With SevenNet-l3i5 (machine-learned potential), we obtain for KSn4P3O12 in R3c ((0001) biaxial strain, ε = +2.4%) (remark: doubtful: this method may have relaxed the cell to another structure than the given one) a volume of 19 Å³ per atom. Measurements on unstrained KSn4P3O12 (R3c) find a volume of 16.74 Å³/atom (293 K, diffraction). Calculations on Zn3InScO6 in R3m (+2% uniaxial strain along [11-20]) with GGA-PBEsol yield a volume of 13 Å³ per atom. With PET-OMat-S (machine-learned potential), we obtain for AlTaO4 in Cmc2_1 (uniaxial strain ε = -3% along [001]) a volume of 12 Å³ per atom. As measured, unstrained AlTaO4 (C2/m) has a volume of 11.73 Å³/atom (diffraction). Calculations on Fe6Co2PtNi3 in Pm ((001) biaxial strain, ε = -1.2%) with GGA-PBE yield a volume of 12 Å³ per atom. Calculations on Cd3SSeTe in Cc with Stillinger-Weber (force field) yield a volume of 29 Å³ per atom. With GGA-PBE, we obtain for Sr2BiNbO6 in P4/mmm a volume of 16 Å³ per atom. With PET-OMAD-S (machine-learned potential), we obtain for BaSr2Ge3O9 in P4/mmm ((110) biaxial strain, ε = +1.5%) a volume of 12 Å³ per atom. Calculations on ordered Mg0.375Zn0.625O in Pm with GGA-PBEsol yield a volume of 12 Å³ per atom. With RPBE, we obtain for α′-CoFe (uniaxial strain ε = -2% along [110]) a volume of 12 Å³ per atom. Experimentally, unstrained CoFe (Pm-3m) has a volume of 11.66 Å³/atom (diffraction). Calculations on CdZnPbGeO6 in R3 with GGA-PBEsol yield a volume of 12 Å³ per atom. Calculations on Ti2InC in P6_3/mmc (uniaxial strain ε = +1.5% along [11-20]) with PET-MAD-S 1.6 (machine-learned potential) yield a volume of 15 Å³ per atom. Calculations on AuCu3-type YIn3 with r²SCAN yield a volume of 25 Å³ per atom. Measurements on it find a volume of 24.33 Å³/atom (diffraction). With MACE-MPA-0 (machine-learned potential), we obtain for MoCoZn2 in P4/mmm a volume of 14 Å³ per atom. With MACE-MPA-0 (machine-learned potential), we obtain for MnFe2Ni5 in C222 ((001) biaxial strain, ε = +2%) a volume of 12 Å³ per atom. With PET-OMat-S+D3(BJ) (machine-learned potential), we obtain for MgSiN2 in P3m1 a volume of 11 Å³ per atom. With GGA-PBE, we obtain for BaSrRu2O6 in P4/mmm ((001) biaxial strain, ε = -4.5%) a volume of 12 Å³ per atom.